formula	symmetry	system	experimental value	method	remark	result
CH3F adsorbate on Ru(0001)	-	-	-	rev-vdW-DF2	-	length of the C–H bond in the adsorbed state 1.10 Å; length of the C–F bond in the adsorbed state 1.42 Å
surface dissociation step CNH* + * → CN* + H* on Al/Sc-terminated Al3Sc(111)	-	-	-	optB88-vdW//rev-vdW-DF2	the same calculation in rev-vdW-DF2 missed its lab check	energy barrier for the surface reaction from the adsorbed initial state 1.01 eV
beta-Si3N4	P63/m	Fe on Si's site, charge 0, spin 2, about Cs symmetry, nucleus: Si with 4 N at 1.71 to 1.74 Å, 3.08 Å from the atom with the most spin, mean of 6 alike	-	PBEsol on HSE06 geometries	the ground state is unsure; the isotropic part lacks core polarization	²⁹Si Fermi contact term -4.69 MHz; b(²⁹Si) (A∥ = a + 2b) -0.69 MHz
a-Ga-Zn-O (cation ratio Ga:Zn = 5:1)	-	O atom (neighbours Ga at 1.84 Å (which has 5 O), Zn at 1.87 Å (4 O), Ga at 1.87 Å (5 O); 2.74 Å from the defect) at an O vacancy holding one H (charge +1; as H on metal; the missing O was bonded to 3 Ga; nearest metals Ga at 1.8 Å, Ga at 2.0 Å, Ga at 2.0 Å, Zn at 3.2 Å and Ga at 3.4 Å)	-	LAK ΔSCF on r²SCAN geometries	not checked against measurements; a learned potential made the glass; includes a lasting rearrangement of the glass; without the cell's charged background, about 0.2 eV higher per unit of positive charge	O 1s binding energy relative to the average for oxygen in the defect-free film -0.81 eV
reaction Si(SiH3)Cl2(g) + e⁻ → SiCl2(g) + SiH3⁺(g) + 2e⁻	-	-	-	CCSD(T)//ωB97X-D3(BJ)	not checked against measurements	thermochemical threshold E_th(0 K) 9.59 eV
substitutional Cu on the Mo site in amorphous MoN	-	unweighted average over sites	-	r²SCAN	not checked against measurements; a learned potential made the glass	substitutional formation energy referenced to bulk Cu and bulk Mo 1.78 eV
4H-silicon carbide	-	Cd substitutional on Si, lattice site of multiplicity 2 and Wyckoff letter b, bonded to 4 C, bond lengths averaging 1.89 Å	-	G₀W₀@r²SCAN + r²SCAN relaxation energies	the host's gap may be too narrow; not converged with the cell's size; not checked against measurements	transition level ε(−/2−) measured from the VBM 1.56 eV
baddeleyite-type hafnium oxide	-	Li interstitial, lowest formation energy configuration for each q	-	r²SCAN	not checked against measurements	relaxation volume (charge state +1, electron reservoir at the VBM) 2.4 Å³; relaxation volume of the defect with charge +1, electron chemical potential at the CBM 3.3 Å³; biaxial strain coefficient of the formation energy ((001) plane, tensile strain positive) in charge state +1, Fermi energy at the valence-band maximum -33 meV/%; dE_f/dε (uniaxial stress ∥ [100], tensile ε > 0, q = +1, E_F = E_VBM) -3 meV/%
gallium nitride	P63mc	wurtzite-type, stretched along [2-1-13] with transverse and shear stresses relaxed to zero	-	HSE06 on r²SCAN geometries	on a coarse k-mesh that may miss the band edges	band gap at the r2SCAN maximum stress 1.52 eV
dissociative electron ionisation of an isolated C2HCl3 molecule giving neutral CCl2CH, Cl⁺ and 2 outgoing electrons	-	parent molecule: trichloroethylene	-	B2GP-PLYP-D3(BJ)//ωB97X-D3(BJ)	this method's mean absolute error is over its lab check's limit	thermochemical threshold E_th(0 K) 16.88 eV
(110) surface of molybdenum with a 2×1 superstructure of oxygen in threefold hollows at half-monolayer coverage	-	surface Mo atom (bonded to O and 10 Mo, and to C of the adsorbate; 1.1 Å below the adsorbate-free surface's top heavy atom; one of 2 alike) beside intact adsorbed hexafluorobutadiene, areal coverage of 0.89 per square nanometer	-	PBEsol ΔSCF on r²SCAN+rVV10 geometries	its lab check passed, but had no case like this; a bond of the surface opens	Mo 3d5/2 core-level binding energy (CLBE, Fermi-level reference, aligned to one measured peak) 227.92 eV; ΔBE(Mo 3d5/2) vs. the substrate peak 0.02 eV
Si surface vacancy on ThSi2-structured LaSi2(112) with Si termination	-	bulk-terminated, minimum-surface-energy termination	-	RPBE	the same calculation in r2SCAN missed its lab check on pure metals' adatoms; this ideal face wouldn't be stable in equilibrium	migration energy E_m for motion across [-110] 1.14 eV; activation energy for diffusion perpendicular to [-110] (formation + migration), stoichiometric crystal at 300 °C 2.00 eV
interstitial N at the metastable form of the coincidence interface of Al3Sc(111) with N-terminated wurtzite AlN(000-1)	-	solute at its lowest-energy site, one per 1.16 nm², with AlN strained 3.2% and 3.2% to fit a 4:13 surface-cell match at 13.9° rotation	-	r²SCAN	an idealized interface, with no sites tried inside the AlN; the clean interface may be only metastable	shortest N–Al interatomic distance involving the solute 1.93 Å; shortest N–Sc interatomic distance involving the solute 2.02 Å; Bader charge of the N solute -2.00 e; nitrogen solute atomic volume from Voronoi analysis 12.6 Å³
Si on C's site near the interface of SiO2 on 4H-SiC(11-20)	-	3.7 Å into the 4H-SiC from interface 2, at a site bonded to 4 Si	-	HISS	one site in one model; a metastable level in HSE06; includes a wider rearrangement of the stack; not converged with the cell's size; its depth differs with its charge; the same calculation in HSE06 missed its lab check	(+2/+1) charge transition level above the VBM of 4H-SiC 2.46 eV
non-crystalline InGaZnO4	-	O atom (bonded to 2 In, 1 Ga and 1 Zn at 1.85 to 2.43 Å), defect-free, melt-quenched sample 6	-	r²SCAN with semicore states	such values missed their lab check; a learned potential made the glass	¹⁷O quadrupole coupling C_Q (eQV_zz/h) 2.79 MHz
two-atom system of uncharged Zr and I in free space	-	lowest state identified, atoms colliding head-on, vs. initial relative kinetic energy	-	scalar-relativistic r²SCAN	not checked against measurements; r2SCAN's free Zr atom has a configuration that isn't the lowest in CCSD(T)	internuclear separation at closest approach for E = 1 eV 2.061 Å; internuclear separation at closest approach for E = 3 eV 1.980 Å; internuclear separation at closest approach for E = 10 eV 1.807 Å; internuclear separation at closest approach for E = 30 eV 1.570 Å; internuclear separation at closest approach for E = 100 eV 1.256 Å
polar o-Hf0.5Zr0.5O2 co-doped on the cation sublattice with La (12.5%) and Ta (12.5%)	-	σ = 0, Hf12Zr12La4Ta4O64 SQS (one configuration), homogeneous P reversal through P4_2/nmc	-	r²SCAN+rVV10	not checked against measurements; the polar phase is strongly distorted	switching barrier E_b 24.4 meV per formula unit; energy offset of the reversed-polarization state from the starting state, without dopant migration -7.6 meV per formula unit; spontaneous polarization P_s (half the switched charge along c) 39.2 μC/cm2
bare, unpassivated (0001) surface of the α polymorph of Al2O3	-	surface Al atom (bonded to 3 O, and to N of the adsorbate; 0.3 Å above the adsorbate-free surface's top heavy atom; one of 2 alike) beside reacted ZrCp(NMe2)3 (split into C6H18N3Zr (on Al and O) and C5H5 (on Al)), areal coverage of 0.73 per square nanometer	-	r²SCAN ΔSCF on r²SCAN+rVV10 geometries	its lab check passed, but had no case like this; its calibration, in a metal, may not carry over; other products may be lower	BE(Al 2p3/2) relative to E_vac of the surface prior to adsorption (single-line experimental calibration) 78.17 eV
Si(100)-(2×1) with one Br on each dimer atom, with adsorbed AlMe3	-	coverage 0.85 per nm², reacted: split into AlC2H6Br (with Br from the surface, unbound) and CH3 (on Si), 1 Al-C bond opened	-	rev-vdW-DF2//r²SCAN+rVV10	not checked against measurements; counts from the monomer, though the vapour can be largely dimers; other products may be lower	E_ads for reactive adsorption from the gas phase (negative if exothermic) -1.36 eV
CaCu2Si2	I4/mmm	-	a = 4.04, c = 10 Å	r²SCAN	-	lattice parameter a 4.0353 Å; unit-cell edge length c 9.8507 Å
a-WO3 with 4.1 OH/nm² (W native oxide model)	-	reaction Mo(CO)6 → Mo(CO)5* + CO, lateral cell area 1.46 nm², under 10 Pa of gas	-	transition-state theory on r²SCAN+rVV10	this method missed its lab check on sticking probabilities; an approximate top, which may be no true saddle; one patch of a glass that a learned potential made	Arrhenius activation energy for reaction from the adsorbed state (250 °C) 1.20 eV; log10 A (s⁻¹), reaction from the adsorbed state, 250 °C 13.1; log10 of the rate constant from the adsorbed state in s⁻¹ at 250 °C 1.5; log10(k_rev/s⁻¹) at 250 °C 8.9; log10 γ (γ = reaction probability per collision) at 250 °C -10.3
splitting of chemisorbed CH3CH2CH2 into adsorbed CH3CH2CH and a hydrogen adatom on Al-terminated Al3Ti(110)	-	-	-	rev-vdW-DF2	not checked against measurements	reaction energy E_rxn, non-interacting separate adsorbates 0.20 eV
gas-phase dissociative electron attachment e⁻ + ZnEt(NHtBu) → ZnEt⁻ + NHtBu	-	-	-	r²SCAN-D4//ωB97X-D3(BJ)	not checked against measurements	thermochemical threshold E_th(0 K) 2.43 eV
two-atom system of uncharged Na and Xe in free space	-	spin-polarized (unrestricted), lowest state found	-	scalar-relativistic r²SCAN	the basis may hold a barely bound electron too tightly	number of spin-up minus spin-down electrons with the atoms 0.35 Å apart 1
zincblende boron nitride	-	Be substitutional on B, 1E20 defects/cc, defect charge -1, free-carrier scattering off	-	HSE06 (partly with r²SCAN force constants) + T-matrix and Boltzmann transport	the same calculation in r2SCAN missed its lab check on dopants that give free carriers	lattice thermal conductivity at 300 K with defect scattering from the mass difference only 899 W m-1 K-1
clean GaSb(110)	-	reaction In (adatom) + Ga (top layer) → In (top layer) + Ga (adatom) (an adatom's exchange into the top layer), 1.58 nm² cell	-	r²SCAN+rVV10	-	ZPE correction to E_a -0.01 eV; zero-point energy correction to the reaction energy 0.00 eV
gas-phase reaction SiMe2Cl2 + HF → SiMeFCl2 + CH4	-	-	-	ωB97M(2)//PBE0-D3(BJ)	not checked against measurements; the barrier from the reactants' complex may be much higher	single-step enthalpy of the transition state relative to separated reactants at 298 K 160.3 kJ/mol
the aqueous cleavage of the Hf-O bond of Hf(OH)3-OY(OH)2(H2O) (a cluster model of doped or mixed HfO2) by HF	-	3 further explicit waters, etchant at 1 mol/L, a path on which the metal first binds the new group	-	r²SCAN-D4/SMD//B3LYP-D4	this method missed its lab check; includes the metal's uptake of water; the metal may hold too few waters; forms with a further bridge, which can be much lower, were left out	Gibbs free energy of association of the separated reactants into the reactant complex at 25 °C -104.6 kJ/mol; free energy of the Hf–F bond-forming transition state TS1 relative to the isolated reactants at 25 °C -83.6 kJ/mol; relative Gibbs energy ΔG of the intermediate (bond uncleaved, incoming non-water group bound to the metal, 25 °C, separated reactants as zero) -145.8 kJ/mol; ΔG of TS2 vs. separated reactants (Hf–O cleavage, 25 °C) -89.4 kJ/mol; free energy of the product complex with respect to the isolated reactants at 25 °C -111.5 kJ/mol
AuAl2	Fm-3m	cleavage on the (100) plane, fluorite-type structure, with a stepped cut in a cell of 4.25 × 8.49 Å	-	r²SCAN	not checked against measurements	work of cleavage into two relaxed surfaces with the energetically most favourable structure found at the r2SCAN level 3.13 J m⁻²
surface reaction Al(CH3)3Cl_ads → Al(CH3)2Cl_ads + CH3_ads at the Al/Co-terminated (110) surface of CoAl	-	-	-	optB88-vdW//rev-vdW-DF2	this method puts whole depositions too far uphill	reaction energy E_rxn, non-interacting separate adsorbates -0.93 eV
copper	Fm-3m	cleavage fracture along a (110) sheet of H_i defects, Γ_H = 2.77 nm⁻² (1 per 4 primitive 2D cells), cell charge q = 0, cleaved between atomic planes spaced by 1.26 Å	-	PBEsol on rescaled r²SCAN geometries	-	E_seg per H atom (bulk → relaxed cleavage surface, negative values weaken cohesion) -0.55 eV; relative change in relaxed cleavage energy compared with the pristine crystal -6.4 %
perovskite-phase SrTiO3 with Hf occupying 1 of the Ti sites in 4 formula units	-	(001)-oriented film clamped to a SrRuO3 substrate lattice, P4 phase, pseudocubic axes with a ≤ b, monodomain at 0 K and fixed strain	-	r²SCAN+rVV10 with PBEsol's Born charges and ε∞	this method missed its lab check; functionals give different space groups; for one orientation of the dopants; the cell is polar, so this may be a frozen ferroelectric's response; r2SCAN+rVV10 missed a lab check of how strain shifts anatase's soft mode; omits the quantum motion that keeps real SrTiO3 non-polar	induced out-of-plane polarisation at a field of 1 MV/cm, in the softer sense 4.12 μC/cm2; stored energy density U (E = 1 MV/cm, out of plane, softer polarity) 2.17 J/cm³